Calculated properties

rev-vdW-DF2 predicts that PbTiCl₆ in R3, #146 (+1% (0001) biaxial strain) (remark: doubtful) has a unit-cell edge length c of 16.40 angstrom. In experiments on unstrained ZnS (phase not stated), the density is 4.04 g/cm³. In experiments on unstrained ZnS (wurtzite 10H, P63mc), a = 3.824, c = 31.2 Å. PBE gives 10H-ZnS in P63mc (-1.5% biaxial strain in the (10-10) plane) a unit-cell edge length c of 30.98 angstrom, a mass density of 4.081 g cm⁻³, a ⟨dNN⟩ of 2.338 angstrom, a distance from zinc to the closest atom in its first coordination shell of 2.337 angstrom, a distance from Zn to its farthest first-shell neighbor of 2.354 angstrom and a strain perpendicular to the (10-10) plane of 1.190 %. As measured, unstrained Sr2MoO4 (K2MgF4 type, I4/mmm) has a = 3.92, c = 12.84 Å. PBEsol gives K2NiF4-type Sr₂MoO₄ (+2.4% uniaxial strain parallel to [100]) a unit-cell edge length c of 12.74 angstrom, a mass density of 5.688 g cm⁻³, a ⟨dNN⟩ of 2.118 angstrom, a distance from molybdenum to the closest atom in its first coordination shell of 1.933 angstrom, a distance from Mo to its farthest first-shell neighbor of 2.084 angstrom and a mean strain normal to the load axis of -0.563 %. PBE predicts that ordered InSe₀.₅S₀.₅ in Pmn2₁, #31 (remark: doubtful) has a unit-cell edge length c of 4.968 angstrom. rVV10 gives SnPbSeTe in R3m, #160 (remark: doubtful) a unit-cell edge length c of 22.02 angstrom. PBEsol predicts that BiAlO₃ in R-3, #148 (P = 4.5 GPa) (remark: doubtful) has a unit-cell edge length c of 17.47 angstrom. PBEsol predicts that Li₅AgO₂S in P4/mmm, #123 (+1.5% uniaxial strain parallel to [100]) has a unit-cell edge length c of 8.077 angstrom, a mass density of 2.926 g cm⁻³, a ⟨dNN⟩ of 2.016 angstrom, a distance from lithium to the closest atom in its first coordination shell of 1.919 angstrom, a distance from Li to its farthest first-shell neighbor of 2.018 angstrom and a mean strain normal to the load axis of -0.237 %. PBE gives Hf₃ZrSi₄S₄ in I4mm, #107 (+0.8% (100) biaxial strain) a unit-cell edge length c of 16.37 angstrom, a mass density of 7.025 g cm⁻³, a ⟨dNN⟩ of 2.598 angstrom, a distance from sulfur to the closest atom in its first coordination shell of 2.649 angstrom, a distance from S to its farthest first-shell neighbor of 3.211 angstrom and a strain perpendicular to the (100) plane of -0.338 %. As measured, unstrained ScFeGe (P-62m) has a = 6.532, c = 3.874 Å (2 K, neutron powder diffraction). PBE predicts that ScFeGe in P-62m, #189 (+0.5% (10-10) biaxial strain) has a unit-cell edge length c of 3.988 angstrom, a mass density of 5.955 g cm⁻³, a ⟨dNN⟩ of 2.586 angstrom, a distance from germanium to the closest atom in its first coordination shell of 2.469 angstrom, a distance from Ge to its farthest first-shell neighbor of 2.781 angstrom and a strain perpendicular to the (10-10) plane of -0.492 %. PBEsol gives Hf2GeSiO8 in I-4 (+2.4% biaxial strain in the (110) plane) a unit-cell edge length c of 10.65 angstrom, a mass density of 7.952 g cm⁻³, a ⟨dNN⟩ of 1.790 angstrom, a distance from germanium to the closest atom in its first coordination shell of 1.779 angstrom, a distance from Ge to its farthest first-shell neighbor of 1.789 angstrom and a strain perpendicular to the (110) plane of -1.838 %. In the lab, unstrained AuSn (NiAs type, P63/mmc) shows a = 4.32, c = 5.53 Å. In the lab, unstrained AuSn (P63/mmc) shows a density of 11.833 g/cm³ (287.8 K, specific gravity of alloy at this composition). r2SCAN gives delta-AuSn in P63/mmc (+1% uniaxial strain along [11-20]) a unit-cell edge length c of 5.599 angstrom, a mass density of 11.37 g cm⁻³, a ⟨dNN⟩ of 2.839 angstrom, a distance from gold to the closest atom in its first coordination shell of 2.800 angstrom, a distance from Au to its farthest first-shell neighbor of 2.882 angstrom and a mean strain normal to the load axis of -0.456 %. PBEsol gives Sr₄MoFe₃O₁₂ in P4/mmm, #123 (+3% uniaxial strain parallel to [100]) a unit-cell edge length c of 7.590 angstrom, a mass density of 5.763 g cm⁻³, a ⟨dNN⟩ of 2.059 angstrom, a distance from molybdenum to the closest atom in its first coordination shell of 1.909 angstrom, a distance from Mo to its farthest first-shell neighbor of 1.913 angstrom and a mean strain normal to the load axis of -0.749 %. PBEsol gives TaNbMoP3 in R3 (-0.8% biaxial strain in the (10-10) plane) a unit-cell edge length c of 9.717 angstrom, a mass density of 8.582 g cm⁻³, a ⟨dNN⟩ of 2.475 angstrom, a distance from tantalum to the closest atom in its first coordination shell of 2.480 angstrom, a distance from Ta to its farthest first-shell neighbor of 2.495 angstrom and a strain perpendicular to the (10-10) plane of 0.768 %. PBE+D3(BJ) gives TaZrSe₄ in P-3m1, #164 (remark: doubtful) a unit-cell edge length c of 25.23 angstrom. PBE predicts that Al₂O₃ in R-3m, #166 (remark: doubtful) has a unit-cell edge length c of 12.49 angstrom. PBE predicts that ZrVC₂ in R-3m, #166 (-1.2% uniaxial strain parallel to [11-20]) has a unit-cell edge length c of 15.39 angstrom, a mass density of 6.348 g cm⁻³, a ⟨dNN⟩ of 2.173 angstrom, a distance from carbon to the closest atom in its first coordination shell of 2.133 angstrom, a distance from C to its farthest first-shell neighbor of 2.302 angstrom and a mean strain normal to the load axis of 0.270 %.